- BeBrCl (Ima2, no. 46), ε_[001] = -2%, uniaxial: revPBE+D3(BJ) computed smallest valence-to-conduction band gap at the same k-point 6.021 eV
- HfZrO<sub>4</sub> (P2<sub>1</sub>/c, no. 14): LDA (VWN) computed smallest valence-to-conduction band gap at the same k-point 3.636 eV
- macedonite (PbTiO<sub>3</sub>): HSEsol computed smallest valence-to-conduction band gap at the same k-point 3.539 eV
- LuAgSe<sub>2</sub> (P2<sub>1</sub>2<sub>1</sub>2<sub>1</sub>, no. 19): HSE06@PBE computed smallest valence-to-conduction band gap at the same k-point 2.196 eV
- Sc<sub>4</sub>Ga<sub>3</sub>N<sub>7</sub> (Cm, no. 8): DFT (r2SCAN) computed smallest valence-to-conduction band gap at the same k-point 1.964 eV
- GaAlS3 (C2/m): PBE0@PBE computed smallest valence-to-conduction band gap at the same k-point 3.146 eV
- Ge<sub>3</sub>N<sub>4</sub> (I-43d, no. 220): DFT (LDA) computed smallest valence-to-conduction band gap at the same k-point 2.176 eV
- SnBrCl (P4/nmm): DFT (LDA) computed smallest valence-to-conduction band gap at the same k-point 2.607 eV
- LiHgAs<sub>3</sub>O<sub>6</sub> (R3, no. 146): DFT (LDA) computed smallest valence-to-conduction band gap at the same k-point 2.055 eV
- WSSe, free-standing 2D crystal: DFT (r2SCAN) computed smallest valence-to-conduction band gap at the same k-point 1.749 eV
- ZrPCl (P3m1), +2.4% biaxial strain in the (0001) plane: GW (G0W0 from PBE) computed smallest valence-to-conduction band gap at the same k-point 2.680 eV
- LiScCoH<sub>5</sub> (P4/nmm, no. 129): hybrid DFT (HSE06) (remark: doubtful: the step to a band edge, which was taken from another method's bands, may not hold here) computed smallest valence-to-conduction band gap at the same k-point 1.304 eV
- K<sub>2</sub>S (Fm-3m, no. 225): WC computed smallest valence-to-conduction band gap at the same k-point 2.623 eV
- high quartz (SiO<sub>2</sub>), under biaxial strain of +3% in the (0001) plane, other dimensions fixed: DFT (PBE) computed smallest valence-to-conduction band gap at the same k-point 5.592 eV [measured: unstrained SiO2 (P42/mnm): optical gap = 8.75 eV (single crystal, 290 K, optical absorption threshold)]
- ScAlN2 (C2/m), -3% uniaxial strain along [001], other dimensions held: DFT (PBE) computed smallest valence-to-conduction band gap at the same k-point 1.570 eV
- GaAl<sub>2</sub>SbAs<sub>2</sub> (I-4m2, no. 119), P = 2 GPa: r2SCAN+D3(BJ) computed smallest valence-to-conduction band gap at the same k-point 1.598 eV
- Cd<sub>2</sub>SSe (P3m1, no. 156), +2.25% equibiaxial strain in (0001): DFT (r2SCAN) computed smallest valence-to-conduction band gap at the same k-point 1.260 eV
- Al<sub>2</sub>Te<sub>3</sub> (R3, no. 146): HSE06@PBE computed smallest valence-to-conduction band gap at the same k-point 1.490 eV [measured: Al2Te3 (hexagonal, P63mc): band gap = 2.2 eV]
- HfSiC2 (P3m1): RPBE computed smallest valence-to-conduction band gap at the same k-point 1.004 eV
- Pb2ZrTiO6 (Pmm2), -1.2% biaxial strain in the (010) plane: r2SCAN+rVV10 computed smallest valence-to-conduction band gap at the same k-point 2.763 eV
- GeSiO<sub>4</sub> (F-43m, no. 216): hybrid DFT (HSE06) computed smallest valence-to-conduction band gap at the same k-point 6.049 eV
- Li<sub>2</sub>TaSbO<sub>6</sub> (R-3, no. 148): HSE06@PBE computed smallest valence-to-conduction band gap at the same k-point 5.095 eV
- Li3ScAs2Mo2O14 (P-1): r2SCAN0 computed smallest valence-to-conduction band gap at the same k-point 5.456 eV
- Sc2TaNbO8 (P2), +6.75% shear strain between [010] and [100]: hybrid DFT (HSE06) computed smallest valence-to-conduction band gap at the same k-point 5.340 eV